When spinel CdV$_2$O$_4$ is calculated with r²SCAN, the cell volume per atom is 12 Å³/atom. As measured, CdV2O4 (Fd-3m) has a volume of 11.74 Å³/atom (diffraction).

When monoclinic Ge$_2$Te$_3$ (C2/m) is calculated with r²SCAN+rVV10, the cell volume per atom is 35 Å³/atom.